{"compound": "Ra2YSbO6", "space_group": "Fm-3m, no. 225", "method": "r2SCAN+rVV10", "wavenumber of the lowest optical phonon at the Γ point [cm-1]": 93, "highest Γ-point phonon frequency including LO–TO splitting [cm-1]": 733}
{"compound": "Rb2Li2HfSe4", "space_group": "C222, no. 21", "system": "temperature: 300", "method": "Boltzmann equation in PET-MAD, on a structure that the potential relaxed and DFT didn't", "mean LTC at room temperature (phonon Boltzmann equation, machine-learned force field) [W/m·K]": 0.48, "lattice thermal conductivity along the most conductive direction at room temperature from the Boltzmann transport equation with a machine-learned potential [W/m·K]": 0.60, "smallest eigenvalue of κ_lat (ML potential, phonon BTE, T = 300 K) [W/m·K]": 0.33, "lattice thermal conductivity anisotropy ratio κ_max/κ_min at room temperature (BTE, machine-learned potential)": 1.80, "κL,avg (300 K, isotopically pure, BTE, MLIP) [W/m·K]": 0.50, "mean ratio of phonon linewidth to phonon frequency at room temperature from the Boltzmann equation with MLIP force constants [%]": 4.9}
{"compound": "MgTlBiH", "space_group": "P4/nmm, no. 129", "method": "DFT (PBEsol)", "D_calc [g/cm3]": 8.74, "D(EF) [per eV per atom]": 0.29}
{"compound": "Ba3O2(O2)", "space_group": "I4/mmm, no. 139", "method": "DFT (r2SCAN)", "atomic volume [Å³/atom]": 19.7}
{"compound": "BaMg2PdPt", "space_group": "I4mm, no. 107", "method": "linear response in PBEsol", "electron-phonon coupling constant": 0.21}
{"compound": "AuZrN2", "space_group": "P63/mmc", "method": "DFT (r2SCAN)", "D_calc [g/cm3]": 8.87, "E_hull (compound itself excluded from the hull) [meV per atom]": 491, "crystal binding energy relative to isolated atoms [eV atom⁻¹]": 5.24, "D(EF) [per eV per atom]": 0.92}
{"compound": "CaHgO2", "space_group": "R-3m, no. 166", "method": "r2SCAN, averaged at 300 K", "avg. mh* [m0]": 1.55}
{"compound": "CuAlGeTe4", "space_group": "I-4, no. 82", "method": "r2SCAN+rVV10", "D_calc [g/cm3]": 5.49, "E_hull (compound itself excluded from the hull) [meV per atom]": -3, "crystal binding energy relative to isolated atoms [eV atom⁻¹]": 3.39}
{"compound": "LiSr2CuP2", "space_group": "Pmmn, no. 59", "method": "r2SCAN, of the electrons alone, at long wavelengths", "index of refraction": 2.920, "optical birefringence": 0.195}
{"compound": "Li3Zn3PS3", "space_group": "Cmc21", "method": "the Wannier-Mott model (on r2SCAN's masses and permittivity)", "Wannier-Mott exciton radius [Å]": 17.4, "Wannier–Mott exciton Rydberg energy Ry* [eV]": 0.073}
{"compound": "CaGaN", "space_group": "P4/nmm, no. 129", "method": "optB86b-vdW", "atomic volume [Å³/atom]": 15.8, "lab value": "volume = 16.05 Å³/atom (diffraction)"}
{"compound": "RbNaI2", "space_group": "R-3m", "method": "DFT (r2SCAN)", "formation enthalpy [eV atom⁻¹]": -1.58}
{"compound": "Pd5InSe", "space_group": "P4/mmm", "method": "DFT (r2SCAN)", "formation enthalpy [eV atom⁻¹]": -0.41}
{"compound": "Be2SnS4", "space_group": "I-4, no. 82", "method": "DFT (r2SCAN)", "electron effective mass for density of states calculations [m0]": 0.46, "electron effective mass in the lightest direction [m0]": 0.30, "electron effective mass in the heaviest direction [m0]": 1.17, "vertical energy gap from the conduction band edge to the next band up [eV]": 0.88, "density of states effective mass of holes mdh [m0]": 2.58, "lowest hole effective mass in any crystal direction [m0]": 1.01}
{"compound": "Li5Cu2Ge2", "space_group": "P-3m1, no. 164", "system": "wavelength: 633, thickness: 10", "method": "PBE, from the optical spectrum", "plasma frequency ωp of the free electrons [eV]": 4.49}
{"compound": "NiSi5P4", "space_group": "I-4, no. 82", "method": "DFT (r2SCAN)", "formation enthalpy [eV atom⁻¹]": -0.23}
{"compound": "LiN3", "space_group": "C2/m, no. 12", "method": "hybrid DFT (HSE06)", "calculated Eg^dir [eV]": 5.51}
{"compound": "NaInS2", "space_group": "R-3m, no. 166", "method": "HSE06+D3", "formation enthalpy [eV atom⁻¹]": -1.10}
{"compound": "ScAl2B6", "space_group": "P6/mmm", "method": "DFT (r2SCAN)", "net magnetic moment μ [μ_B/atom]": 0.00}
{"compound": "Sc2ZrIn", "space_group": "P4/mmm, no. 123", "method": "DFT (r2SCAN)", "formation enthalpy [eV atom⁻¹]": -0.32}
{"compound": "OsGe2", "space_group": "C2/m, no. 12", "method": "DFT (r2SCAN)", "D_calc [g/cm3]": 11.82, "E_hull (compound itself excluded from the hull) [meV per atom]": -11, "crystal binding energy relative to isolated atoms [eV atom⁻¹]": 5.35, "lab value": "density = 11.9 g/cm³ (monoclinic, X-ray density)"}
{"compound": "Tm4IrHg3", "space_group": "P4/mmm, no. 123", "method": "DFT (r2SCAN)", "D_calc [g/cm3]": 13.42, "E_hull (compound itself excluded from the hull) [meV per atom]": 16, "D(EF) [per eV per atom]": 0.53}
{"compound": "CuHS", "space_group": "Pmn21", "method": "hybrid DFT (HSE06)", "calculated Eg^dir [eV]": 2.40}
{"compound": "CsAlS2", "space_group": "C2/c, no. 15", "method": "DFT (r2SCAN)", "pressure derivative of the highest zone-centre vibrational frequency [cm⁻¹ per GPa]": 8.81, "mode Grüneisen parameter γi for the highest zone-centre optical mode": 0.26, "dω/dP of the highest Raman-active mode [cm⁻¹ per GPa]": 8.81, "minimum Grüneisen parameter of zone-center modes above 50 cm⁻¹": 0.15, "bulk modulus from hydrostatic compression [GPa]": 16}